DFT (LDA) gives a 2D slab of TiP2O6F2 (P-3m1) (1-layer slab) a m_h* (harmonic average over directions) of 1.238 m_e.
hybrid DFT (HSE06) predicts that the ZrLaTe3(001) surface (C2/m) (9.4 Å thick layer) has an electronic DOS in a window of about ±0.2 eV centered on the Fermi energy of 0.472 states/eV per atom.
DFT (r2SCAN) gives the PdTiSi(10-10) surface (P-62m) (3.7 Å thick layer) a mean NN distance of 2.497 Å, a vertical distance between the film's topmost and bottommost nuclei of 2.664 Å and a shortest interatomic contact of 2.420 Å.
DFT (r2SCAN) gives Fe_Ni in NiTi3 (Imm2) (substitution level 1/9) an electronic DOS in a window of about ±0.4 eV centered on the Fermi energy of 1.081 states/eV per atom.
AM05 gives BiAu3Mg4 (R-3m) (remark: doubtful: it includes the strain energy of another functional's geometry) a ΔH_f of -0.42 eV atom⁻¹.
DFT (r2SCAN) predicts that the (10-11) surface plane of YScO3 (yttrium scandate) (R-3) (9.1 Å thick layer) has an ionization energy of 4.70 eV.
DFT (r2SCAN) gives the Mo4W5(100) surface (C2/m) (9.4 Å thick layer) an electronic DOS in a window of about ±0.2 eV centered on the Fermi energy of 1.037 states/eV per atom.
DD-r²SCANH predicts that Zn8SSeTe6 (Pmm2) has a calculated maximum bandgap in the neighbourhood of the Fermi energy of 2.250 eV and a calculated energy gap between occupied and unoccupied states of 2.250 eV.
DD-r²SCANH predicts that Cr substituting for Sn in 4H-SnS2 (P63mc) (1 in 8) has a calculated maximum bandgap in the neighbourhood of the Fermi energy of 1.064 eV and a largest local magnetic moment (spin contribution) of 3.105 Bohr magnetons. In the lab, undoped SnS2 (4-layer polytype, P63mc) shows a band gap of 2.22 eV (optical absorption).
DFT-PBEsol predicts that the Al3CuNiCo(110) surface (P4mm) (6.1 Å thick layer) has a surface energy γ of 1.82 J/m2.
DFT (r2SCAN) predicts that Ni substituting for Co in Zr3Co4Ge4 (C2/m) (1 in 12) has an electronic DOS in a window of about ±0.4 eV centered on the Fermi energy of 0.659 states/eV per atom.
hybrid DFT (HSE06) predicts that the OsTaSb(110) surface (F-43m) (10.9 Å thick layer) has a calculated minimum vertical band gap of 0.468 eV.
hybrid DFT (HSE06) gives P_Sb (5-fold site) in SnIr4Sr2Sb3 (C222) (substitution level 1/9) an electronic DOS in a window of about ±0.4 eV centered on the Fermi energy of 0.436 states/eV per atom.
r²SCAN+rVV10 predicts that Pd_Cu in Cu4PtTa (F-43m) (substitution level 1/16) has an electronic DOS in a window of about ±0.4 eV centered on the Fermi energy of 0.439 states/eV per atom.
r²SCAN+SOC predicts that the (11-20) surface of Y3Bi2S (P-3m1) (8.4 Å film) (remark: doubtful: it includes the strain energy of another functional's geometry) has a surface energy γ of 0.90 J/m2.
sX-LDA predicts that V_Au[0] in CuAuY2Si2 (P-6m2) (simulation box of 24 atoms) has an electronic DOS in a window of about ±0.4 eV centered on the Fermi energy of 0.324 states/eV per atom.